First-principles data

Measurements on unstrained Ni2B (I4/mcm) find a volume of 8.82 Å³/atom (diffraction).
Q: What does HISS give for Ni2B (space group I4/mcm) (uniaxially strained by -2.4% along [001])?
A: The atomic volume is 8.3 Å^3/atom.

Q: What does MACE-MPA-0 (machine-learned potential) give for MnCd3O4 (space group Pmmm) (remark: not the ground state)?
A: The frequency of the lowest Γ-point optical mode (negative values denote imaginary frequencies) is 83.26 cm-1.

Task: estimate the r2SCAN meta-GGA result for BaSrAuZn (space group R3m).
Answer: density of states within about 0.2 eV of the Fermi energy 0.854 states/eV per atom, Fermi velocity averaged over the Fermi surface 3.794 10⁵ m/s, direction-averaged Drude plasma frequency 3.582 eV, unscreened plasma energy in the basal plane 3.726 eV, unscreened plasma frequency along c 3.275 eV and product of resistivity and electron mean free path, averaged over directions 18.27 10⁻¹⁶ Ω m²

Q: What does HSE06 hybrid DFT give for ordered Sn0.25Si0.5Ge0.25 (space group Cm)?
A: The theoretical energy band gap is 0.44 eV.